Q: What does DFT-r2SCAN give for ordered Cs<sub>0.75</sub>Na<sub>0.25</sub>Si (Cmcm, #63)?
A: The VB1–VB2 splitting is 0.00 eV.

Q: What does r2SCAN shifted to the HSE06 gap give for pyrochlore holmium titanate?
A: The optical absorption edge at 10 μm⁻¹ (direct transitions only) is 4.74 eV, the absorption coefficient at 589 nm from direct transitions is 0.00 per μm and the limiting efficiency of a 0.5-micrometre-thick solar cell based on the direct absorption spectrum is 0.0 %.

Q: What does DFT-r2SCAN give for In<sub>3</sub>Ag<sub>2</sub>PdLa<sub>3</sub> (P-62m, #189)?
A: The elastic constant C<sub>11</sub> is 94.9 GPa, the elastic constant C<sub>12</sub> is 44.9 GPa, the elastic constant C<sub>13</sub> is 61.1 GPa, the elastic constant C<sub>33</sub> is 88.3 GPa and the elastic constant C<sub>44</sub> is 36.0 GPa.

Q: What does r2SCAN+rVV10 give for Ca<sub>11</sub>Sb<sub>10</sub> (I4/mmm, #139)?
A: The mean Ca Bader volume is 15.3 Å^3 and the mean Sb Bader volume is 44.8 Å^3.

Q: What does DFT-r2SCAN give for Gd<sub>2</sub>Hf<sub>2</sub>O<sub>7</sub> (gadolinium hafnate) (C2/m, #12)?
A: The hole effective mass along a direction 6° from [10−1] is 0.97 m0, the m<sub>h</sub>* along b is 4.5 m0 and the hole effective mass along a direction 7° from [101] is 8.3 m0.

Task: estimate the DFT-r2SCAN result for Hf<sub>4</sub>AuC<sub>2</sub>Bi (P-6m2, #187).
Answer: average Bader charge of Hf 1.72 e, average Bader charge of Au -1.42 e, average Bader charge of C -2.28 e and average Bader charge of Bi -0.91 e

Q: What does DFT-r2SCAN give for SiPN<sub>3</sub> (Cc, #9)?
A: The average Bader charge of Si is 3.23 e, the average Bader charge of P is 3.62 e and the average Bader charge of N is -2.28 e.

Task: estimate the DFT-r2SCAN result for Pt<sub>3</sub>La<sub>5</sub> (P6<sub>3</sub>/mcm, #193).
Answer: atomic volume 28.0 A^3/atom

Q: What does DFT-r2SCAN give for PdRh<sub>2</sub>Sb (P4/mmm, #123)?
A: The free-carrier plasma energy without interband screening is 3.20 eV, the minimum unscreened plasma energy over polarizations is 2.92 eV, the lowest plasmon energy is 18.55 eV, the −ε<sub>1</sub>/ε<sub>2</sub> at 633 nm is 0.14, the opaque-surface solar absorptance α<sub>sol</sub> is 36 % and the visible light transmittance of a 10 nm film is 13 %.

Task: estimate the DFT-r2SCAN result for Ca2MgCu2 (C2/c).
Answer: atomic volume 23.1 A^3/atom

Task: estimate the DFT-r2SCAN result for LaSr<sub>2</sub>Ge<sub>6</sub> (P6/mmm, #191).
Answer: partial DOS of Sr 4d states at E<sub>F</sub> per eV and Sr atom 0.26, partial DOS of La 5d states at E<sub>F</sub> per eV and La atom 0.46, partial DOS of La 4f states at E<sub>F</sub> per eV and La atom 0.13, partial DOS of Ge 4s states at E<sub>F</sub> per eV and Ge atom 0.11 and partial DOS of Ge 4p states at E<sub>F</sub> per eV and Ge atom 0.29

Task: estimate the r2SCAN+rVV10 result for Tl2CeSe3 (C2/m).
Answer: per-atom electron population of the occupied Se(4p) states 4.4 and band center ε_4p − E<sub>VBM</sub> of occupied Se states -1.96 eV

Q: What does DFT-r2SCAN give for GaIr<sub>3</sub>La<sub>4</sub> (Pmm2, #25)?
A: The per-atom electron population of the occupied La(5d) states is 2.1, the occupied La 5d band center relative to the Fermi level is -2.35 eV, the per-atom electron population of the occupied La(4f) states is 0.2, the occupied La 4f band center relative to the Fermi level is -1.76 eV, the per-atom electron population of the occupied Ir(5d) states is 8.1 and the occupied Ir 5d band center relative to the Fermi level is -2.27 eV.

Task: estimate the r2SCAN+U result for Sr2CoWO6 (P-1).
Answer: principal EFG component V<sub>zz</sub> at the Sr site -2.95 ×10²¹ V/m², asymmetry parameter of the electric field gradient at Sr 0.52, magnitude of the Sr quadrupole coupling constant 21.8 MHz, highest-frequency Sr NQR line 3.55 MHz, principal EFG component V<sub>zz</sub> at the Co site 10.2 ×10²¹ V/m² and asymmetry parameter of the electric field gradient at Co 0.18

Q: What does DFT-r2SCAN give for Pd<sub>2</sub>Mg<sub>4</sub>Sr (P4<sub>2</sub>/mnm, #136)?
A: The magnitude of the Mg quadrupole coupling constant is 6.61 MHz, the highest-frequency Mg NQR line is 1.91 MHz, the principal EFG component V<sub>zz</sub> at the Pd site is 5.43 ×10²¹ V/m², the asymmetry parameter of the electric field gradient at Pd is 0.76, the magnitude of the Pd quadrupole coupling constant is 86.7 MHz and the highest-frequency Pd NQR line is 23.8 MHz.

Q: What does DFT-r2SCAN give for ZnCu<sub>6</sub>Sc<sub>2</sub> (P-3m1, #164)?
A: The ΔH<sub>f</sub> is -0.17 eV atom⁻¹.

Q: What does DFT-r2SCAN give for Ni<sub>3</sub>Fe (Pmmm, #47)?
A: The atomic volume is 10.8 A^3/atom.
As measured, Ni3Fe (Pm-3m) has a volume of 11.14 Å³/atom (diffraction).

Q: What does r2SCAN+U give for Tl2Co3ScF12 (C2/m)?
A: The partial DOS of Tl 6s states at E<sub>F</sub> per eV and Tl atom is 0.007, the partial DOS of Tl 6p states at E<sub>F</sub> per eV and Tl atom is 0.014, the partial DOS of Co 3d states at E<sub>F</sub> per eV and Co atom is 2.37, the partial DOS of Sc 3d states at E<sub>F</sub> per eV and Sc atom is 0.015 and the partial DOS of F 2p states at E<sub>F</sub> per eV and F atom is 0.11.

Task: estimate the DFT-HSE06 result for GdPSe<sub>2</sub>S<sub>2</sub> (P-1, #2).
Answer: computed lowest direct bandgap 2.73 eV

Task: estimate the r2SCAN+rVV10 result for Y<sub>2</sub>PTe (R3m, #160).
Answer: per-atom electron population of the occupied Y(4d) states 2.1, per-atom electron population of the occupied P(3p) states 3.9, occupied P 3p band center relative to the Fermi level -3.14 eV, per-atom electron population of the occupied Te(5s) states 1.7, occupied Te 5s band center relative to the Fermi level -11.93 eV and per-atom electron population of the occupied Te(5p) states 4.6

Q: What does DFT-r2SCAN give for Cu<sub>2</sub>EuLiF<sub>8</sub> (I422, #97)?
A: The energy above the ground-state hull is 31 meV atom⁻¹, the cohesive energy is 4.30 eV atom⁻¹ and the mass per unit volume is 5.06 g cm⁻³.

Q: What does DFT-r2SCAN give for Ru<sub>2</sub>Ba<sub>5</sub>O<sub>10</sub> (C222<sub>1</sub>, #20)?
A: The m*<sub>DOS</sub> (electrons) is 6.8 m0, the 300 K effective density of conduction-band states N<sub>C</sub> is 4.5e+20 cm^-3, the separation between the lowest conduction band and the next one of the same spin is 0.00 eV, the m<sub>h</sub>* is 18 m0, the density-of-states mass m<sub>d</sub>* for holes is 9.6 m0 and the effective density of states at the valence band edge at 300 K is 7.5e+20 cm^-3.

Task: estimate the DFT-r2SCAN result for Cu<sub>2</sub>PdBa (R3m, #160).
Answer: free-carrier plasma energy without interband screening 4.93 eV, minimum unscreened plasma energy over polarizations 3.08 eV, lowest plasmon energy 6.56 eV, −ε<sub>1</sub>/ε<sub>2</sub> at 633 nm 0.26, opaque-surface solar absorptance α<sub>sol</sub> 44 % and visible light transmittance of a 10 nm film 41 %

Q: What does DFT-r2SCAN give for GaPt<sub>3</sub>Ca<sub>2</sub>Ge<sub>4</sub> (P-4m2, #115)?
A: The σ<sub>abs</sub>/V for a small spherical nanoparticle in water at λ = 400–700 nm is 22 μm²/μm³ and the σ<sub>abs</sub>/V for a small spherical nanoparticle in water at λ = 700–1350 nm is 6.5 μm²/μm³.

Task: estimate the r2SCAN+U+rVV10 result for MnAgNaBr<sub>6</sub> (P312, #149).
Answer: principal EFG component V<sub>zz</sub> at the Na site -0.111 ×10²¹ V/m², asymmetry parameter of the electric field gradient at Na 0.00, magnitude of the Na quadrupole coupling constant 0.278 MHz, highest-frequency Na NQR line 0.139 MHz, principal EFG component V<sub>zz</sub> at the Ag site 0.53 ×10²¹ V/m² and asymmetry parameter of the electric field gradient at Ag 0.00

Task: estimate the DFT-r2SCAN result for Pt<sub>2</sub>LaCa<sub>3</sub> (Pmc2<sub>1</sub>, #26).
Answer: per-atom electron population of the occupied La(5d) states 2.4, occupied La 5d band center relative to the Fermi level -2.17 eV, per-atom electron population of the occupied La(4f) states 0.2, occupied La 4f band center relative to the Fermi level -2.30 eV, per-atom electron population of the occupied Pt(5d) states 9.3 and occupied Pt 5d band center relative to the Fermi level -3.22 eV

Q: What does DFT-r2SCAN give for AuYP<sub>2</sub> (P4/nmm, #129)?
A: The reflectivity (450 nm) is 43 %, the reflectivity (550 nm) is 45 %, the reflectivity (633 nm) is 50 % and the reflectivity (650 nm) is 50 %.

Task: estimate the DFT-HSE06 result for ScY<sub>2</sub>Cs<sub>3</sub>Se<sub>6</sub> (C2/m, #12).
Answer: computed E<sub>g</sub> 2.47 eV

Task: estimate the DFT-r2SCAN result for SnPd<sub>9</sub>Mg<sub>2</sub> (P4/mmm, #123).
Answer: atomic volume 15.5 A^3/atom

Task: estimate the DFT-r2SCAN result for AgCaF<sub>6</sub> (P-1, #2).
Answer: elastic constant C<sub>24</sub> -0.8 GPa, elastic constant C<sub>25</sub> 0.2 GPa, elastic constant C<sub>26</sub> -3.3 GPa, elastic constant C<sub>34</sub> 20.4 GPa, elastic constant C<sub>35</sub> 3.1 GPa and elastic constant C<sub>36</sub> 0.4 GPa

Q: What does DFT-HSE06 give for ordered Ba<sub>0.75</sub>Sr<sub>0.25</sub>S (P4/mmm, #123)?
A: The computed E<sub>g</sub> is 3.12 eV.

Task: estimate the DFT-r2SCAN result for Sc<sub>6</sub>As<sub>2</sub>PS<sub>3</sub> (C2/m, #12).
Answer: interband ε<sub>2</sub> at 0.5 eV 11, interband ε<sub>2</sub> at 0.75 eV 3.7, interband ε<sub>2</sub> at 1 eV 1.8, interband ε<sub>2</sub> at 1.25 eV 1.3, interband ε<sub>2</sub> at 1.5 eV 2.1 and interband ε<sub>2</sub> at 2 eV 4.7